formula  space group  case  method  remark  result  measured
AgCu3Al3  R3m  -  HSE  -  density of states within about 0.2 eV of the Fermi energy 0.256 states/eV per atom  -
In7N2P2Sb3  R3m  -  PET-OMat-S (machine-learned potential)  -  polycrystalline shear modulus in the Voigt-Reuss-Hill approximation 15.91 GPa; polycrystalline Young's modulus (Hill) 42.92 GPa; C11 61.84 GPa; C12 35.59 GPa; C13 35.72 GPa; C33 97.20 GPa  -
calcium metavanadate  C2/m  uniaxially strained by -1.5% along [010]  r²SCAN  -  lattice parameter a 10.15 Å; unit cell dimension b 3.587 Å; lattice parameter c 7.201 Å; mass density 3.092 g cm⁻³; average nearest-neighbour interatomic distance 1.778 Å; shortest Ca–X distance (X in the first shell) 2.333 Å  CaV2O6 (C2/m): a = 10.063, b = 3.674, c = 7.04 Å (powder, synchrotron X-ray diffraction, on the paper's own axes)
Cr5W4  P-3m1  same cell size and shape as V5W4  GGA-PBEsol  -  density of states within about 0.2 eV of the Fermi energy 0.684 states/eV per atom  -
YPdGa  P-62m  under biaxial strain of -1.6% in the (0001) plane  r2SCAN-L  -  average of the two in-plane principal stresses (tension taken as positive) -2.467 GPa  -
SrPtO3  Imma  -  MACE-MPA-0 (machine-learned potential)  -  polycrystalline shear modulus in the Voigt-Reuss-Hill approximation 25.72 GPa; polycrystalline Young's modulus (Hill) 72.64 GPa; polycrystalline Poisson's ratio ν (Hill average) 0.412; longitudinal wave velocity of the polycrystalline aggregate 4.531 km/s; transverse sound velocity vt of the polycrystalline aggregate 1.754 km/s; Debye temperature from elastic wave velocities 251.0 K  -
Mn3Sn  P63/mmc  at 6 GPa  PBEsol+SOC  -  density of states within about 0.2 eV of the Fermi energy 1.178 states/eV per atom; largest atomic spin magnetic moment 1.594 Bohr magnetons; maximum absolute local orbital moment 0.018 Bohr magnetons  Mn3Sn (P63/mmc) at ambient pressure: ordered moment 3 μB (for Mn, by neutron diffraction)
TiRh  Pmma  -  GGA-PBEsol  -  Debye temperature from elastic wave velocities 365.2 K  TiRh (phase not stated): Debye temperature 383 K (calorimetric)
SiGe  Cm  -  r²SCAN  -  ⟨d⟩ from the Ge site to its 4 NNs 2.418 Å  -
LaFeO3  R-3c  -  HSEsol  -  largest atomic spin magnetic moment 4.235 Bohr magnetons  LaFeO3 (Pnma): ordered moment 4.6 μB (for Fe)
Ti3MoPd2  P-3m1  pressurized to 8 GPa  r²SCAN  -  cell volume per atom 14.9 Å^3/atom  -
Rb3NbO4  I-42m  under biaxial strain of +3% in the (100) plane  evGW0@r2SCAN  -  calculated bandgap 5.23 eV  -
scheelite-type strontium tungstate  -  uniaxially strained by -3% along [110]  r²SCAN  doubtful  average electron effective mass 3.22 mₑ  -
silver lanthanum tungstate  I-4  uniaxially strained by +1.5% along [110]  HSE  -  cell volume per atom 14.3 Å^3/atom  -
HfTiIn4Al6  I-42m  -  GGA-PBEsol  -  lowest ω_opt(Γ) (< 0 if imaginary) 64.97 cm^-1  -
Ga7AlN4P4  P3m1  -  PET-OMat-S (machine-learned potential)  -  cell volume per atom 16.1 Å^3/atom  -